Simulation summary

We ran r2SCAN and r2SCAN+rVV10 on TmO2H2Cl [P21/m, monoclinic] and found that its electronic part of the relative permittivity (εel) is 3.31, its ionic contribution to the dielectric constant is 5.98, its refractive index (RI) is 1.82, its birefringence is 0.069, its reflectance R (hν < Eg) is 0.085 and its electronic polarizability is 7.00 Å³ per formula unit.

We ran hybrid DFT (HSE06) on BaLaCuTe2Se [Cmcm] and found that its electronic part of the relative permittivity (εel) is 7.23, its refractive index (RI) is 2.69, its birefringence is 0.093, its reflectance R (hν < Eg) is 0.210 and its electronic polarizability is 29.7 Å³ per formula unit.

We ran DFT (r2SCAN) on Sr3BaSi2 [Pmc21, orthorhombic] and found that its electronic part of the relative permittivity (εel) is 13.6, its ionic contribution to the dielectric constant is 15.7, its refractive index (RI) is 3.69, its birefringence is 0.236, its reflectance R (hν < Eg) is 0.329 and its electronic polarizability is 40.3 Å³ per formula unit.

We ran hybrid DFT (HSE06) on MnSnS4 [P2/m] and found that its electronic part of the relative permittivity (εel) is 10.5, its refractive index (RI) is 3.24, its birefringence is 1.292, its reflectance R (hν < Eg) is 0.279 and its electronic polarizability is 22.5 Å³ per formula unit.

We ran hybrid DFT (HSE06) on Sn2B2O5 [P1, triclinic] and found that its electronic part of the relative permittivity (εel) is 4.15, its refractive index (RI) is 2.04, its birefringence is 0.056, its reflectance R (hν < Eg) is 0.117 and its electronic polarizability is 14.3 Å³ per formula unit.

We ran hybrid DFT (HSE06) on hausmannite (Mn3O4) and found that its electronic part of the relative permittivity (εel) is 4.70, its refractive index (RI) is 2.17, its birefringence is 0.290, its reflectance R (hν < Eg) is 0.136 and its electronic polarizability is 10.4 Å³ per formula unit. When Mn3O4 (I41/amd) is measured, the refractive index is 2.46 (tetragonal, 293 K) and the size of the birefringence is 0.31 (hausmannite, at 589 nm, uniaxial negative).

When GeSbF5 [P1, triclinic] is calculated with hybrid DFT (HSE06), the electronic part of the relative permittivity (εel) is 2.73, the refractive index (RI) is 1.65, the birefringence is 0.089, the reflectance R (hν < Eg) is 0.060 and the electronic polarizability is 9.68 Å³ per formula unit.

When MgCaBaAs2 [Cmc21, orthorhombic] is calculated with r2SCAN and r2SCAN+rVV10, the electronic part of the relative permittivity (εel) is 8.09, the ionic contribution to the dielectric constant is 8.52, the refractive index (RI) is 2.84, the birefringence is 0.035, the reflectance R (hν < Eg) is 0.230 and the electronic polarizability is 23.4 Å³ per formula unit.

We ran hybrid DFT (HSE06) on InMn2AgTe4 [I-42m, tetragonal] and found that its electronic part of the relative permittivity (εel) is 7.11, its refractive index (RI) is 2.67, its birefringence is 0.004, its reflectance R (hν < Eg) is 0.207 and its electronic polarizability is 41.0 Å³ per formula unit.

We ran r2SCAN+rVV10 and HSE06 on CsGdZnSe3 [Cmcm] and found that its electronic part of the relative permittivity (εel) is 4.94, its ionic contribution to the dielectric constant is 5.30, its refractive index (RI) is 2.22, its birefringence is 0.294, its reflectance R (hν < Eg) is 0.144 and its electronic polarizability is 24.5 Å³ per formula unit.

When LaHBr2 [P63/mmc] is calculated with r2SCAN and r2SCAN+rVV10, the electronic part of the relative permittivity (εel) is 4.07, the ionic contribution to the dielectric constant is 2.96, the refractive index (RI) is 2.02, the birefringence is 0.230, the reflectance R (hν < Eg) is 0.114 and the electronic polarizability is 12.2 Å³ per formula unit.

When Be3Mn4Si3O12S [P-43n] is calculated with hybrid DFT (HSE06), the electronic part of the relative permittivity (εel) is 2.97, the refractive index (RI) is 1.72, the birefringence is 0.000, the reflectance R (hν < Eg) is 0.071 and the electronic polarizability is 27.0 Å³ per formula unit. Measurements on Be3Mn4Si3O12S (P-43n) find a refractive index of 1.739 (helvite, at 589 nm).

We ran r2SCAN+U and HSE06 on tetragonal VPbO3 and found that its electronic part of the relative permittivity (εel) is 5.15, its ionic contribution to the dielectric constant is 10.6, its refractive index (RI) is 2.27, its birefringence is 0.028, its reflectance R (hν < Eg) is 0.151 and its electronic polarizability is 9.50 Å³ per formula unit.

When Ge3TeSe2 [P3m1, trigonal] is calculated with r2SCAN and r2SCAN+rVV10, the electronic part of the relative permittivity (εel) is 29.0, the ionic contribution to the dielectric constant is 47.5, the refractive index (RI) is 5.38, the birefringence is 0.475, the reflectance R (hν < Eg) is 0.472 and the electronic polarizability is 31.4 Å³ per formula unit.

When IrLi4O5 [P-1, triclinic] is calculated with PBEsol+U, the electronic part of the relative permittivity (εel) is 8.04, the ionic contribution to the dielectric constant is 13.3, the refractive index (RI) is 2.84, the birefringence is 0.641, the reflectance R (hν < Eg) is 0.229 and the electronic polarizability is 14.6 Å³ per formula unit.

We ran r2SCAN and r2SCAN+rVV10 on AlTlBr4 [P2/c, monoclinic] and found that its electronic part of the relative permittivity (εel) is 3.38, its refractive index (RI) is 1.84, its birefringence is 0.034, its reflectance R (hν < Eg) is 0.087, its electronic polarizability is 21.0 Å³ per formula unit and its max. polar LO freq. is 425 cm^-1.

We ran r2SCAN and r2SCAN+rVV10 on Cd3Mg2Se5 [I-4m2, tetragonal] and found that its electronic part of the relative permittivity (εel) is 5.41, its ionic contribution to the dielectric constant is 2.92, its refractive index (RI) is 2.33, its birefringence is 0.015, its reflectance R (hν < Eg) is 0.159 and its electronic polarizability is 39.0 Å³ per formula unit.

When CrSc2TeO8 [Cmmm, orthorhombic] is calculated with r2SCAN and HSE06, the electronic part of the relative permittivity (εel) is 4.85, the ionic contribution to the dielectric constant is 17.1, the refractive index (RI) is 2.20, the birefringence is 0.458, the reflectance R (hν < Eg) is 0.141 and the electronic polarizability is 18.1 Å³ per formula unit.

We ran hybrid DFT (HSE06) on PdMgSr3O6 [R-3c, rhombohedral] and found that its electronic part of the relative permittivity (εel) is 4.17, its refractive index (RI) is 2.04, its birefringence is 0.068, its reflectance R (hν < Eg) is 0.117 and its electronic polarizability is 18.1 Å³ per formula unit.

When LiNaCO3 [P-62m, hexagonal] is calculated with DFT (r2SCAN) (remark: has imaginary modes), the electronic part of the relative permittivity (εel) is 2.24, the refractive index (RI) is 1.50, the birefringence is 0.143, the reflectance R (hν < Eg) is 0.039, the electronic polarizability is 4.60 Å³ per formula unit and the max. polar LO freq. is 1589 cm^-1. As measured, LiNaCO3 (triclinic) has a size of the birefringence of 0.126 (single crystal, approximate).

When KSi [I41/acd, tetragonal] is calculated with hybrid DFT (HSE06), the electronic part of the relative permittivity (εel) is 6.09, the refractive index (RI) is 2.47, the birefringence is 0.018, the reflectance R (hν < Eg) is 0.179 and the electronic polarizability is 9.05 Å³ per formula unit.

We ran hybrid DFT (HSE06) on Sr4Se3S [R-3m, rhombohedral] and found that its electronic part of the relative permittivity (εel) is 4.54, its refractive index (RI) is 2.13, its birefringence is 0.003, its reflectance R (hν < Eg) is 0.131 and its electronic polarizability is 30.6 Å³ per formula unit.

We ran hybrid DFT (HSE06) on Cd2HgMgSe4 [I-42m, tetragonal] and found that its electronic part of the relative permittivity (εel) is 6.10, its refractive index (RI) is 2.47, its birefringence is 0.011, its reflectance R (hν < Eg) is 0.179 and its electronic polarizability is 33.6 Å³ per formula unit.

We ran r2SCAN+U and HSE06 on VMo2S4 [C2/m] and found that its electronic part of the relative permittivity (εel) is 11.1, its ionic contribution to the dielectric constant is 2.09, its refractive index (RI) is 3.32, its birefringence is 0.489, its reflectance R (hν < Eg) is 0.289 and its electronic polarizability is 23.4 Å³ per formula unit.

When Rb2TeSe2 [Cmc21, orthorhombic] is calculated with r2SCAN and r2SCAN+rVV10, the electronic part of the relative permittivity (εel) is 6.40, the ionic contribution to the dielectric constant is 3.61, the refractive index (RI) is 2.53, the birefringence is 0.985, the reflectance R (hν < Eg) is 0.188 and the electronic polarizability is 26.5 Å³ per formula unit.

We ran hybrid DFT (HSE06) on WMo2Se2S4 [P3m1] and found that its electronic part of the relative permittivity (εel) is 10.9, its refractive index (RI) is 3.31, its birefringence is 1.496, its reflectance R (hν < Eg) is 0.287 and its electronic polarizability is 32.1 Å³ per formula unit.

We ran hybrid DFT (HSE06) on Zn2TeSe [R3m, rhombohedral] and found that its electronic part of the relative permittivity (εel) is 6.76, its refractive index (RI) is 2.60, its birefringence is 0.002, its reflectance R (hν < Eg) is 0.198 and its electronic polarizability is 15.9 Å³ per formula unit.

We ran r2SCAN+U and HSE06 on NiZn2AsO6 [C2/c, monoclinic] and found that its electronic part of the relative permittivity (εel) is 4.56, its ionic contribution to the dielectric constant is 6.91, its refractive index (RI) is 2.13, its birefringence is 0.308, its reflectance R (hν < Eg) is 0.131 and its electronic polarizability is 13.3 Å³ per formula unit.

We ran hybrid DFT (HSE06) on C12H10Cl2HgN2O4 [P-1, triclinic] and found that its electronic part of the relative permittivity (εel) is 3.00, its refractive index (RI) is 1.73, its birefringence is 0.304, its reflectance R (hν < Eg) is 0.072 and its electronic polarizability is 32.1 Å³ per formula unit.

We ran hybrid DFT (HSE06) on Al3SrLiN4 [P-1, triclinic] and found that its electronic part of the relative permittivity (εel) is 4.48, its refractive index (RI) is 2.12, its birefringence is 0.052, its reflectance R (hν < Eg) is 0.128 and its electronic polarizability is 13.2 Å³ per formula unit.

We ran r2SCAN and r2SCAN+rVV10 on Au2BaGeTe2S2 [C2, monoclinic] and found that its electronic part of the relative permittivity (εel) is 7.94, its refractive index (RI) is 2.82, its birefringence is 0.384, its reflectance R (hν < Eg) is 0.227, its electronic polarizability is 38.8 Å³ per formula unit and its max. polar LO freq. is 370 cm^-1.

When X2-Y2SiO5 is calculated with DFT (r2SCAN), the electronic part of the relative permittivity (εel) is 3.30, the ionic contribution to the dielectric constant is 7.69, the refractive index (RI) is 1.82, the birefringence is 0.027, the reflectance R (hν < Eg) is 0.084 and the electronic polarizability is 11.1 Å³ per formula unit. When it is measured, the electronic permittivity is 3.16 (greatest principal value, infrared generalized ellipsometry) and the refractive index is 1.8 (at 420 nm, at emission peak wavelength).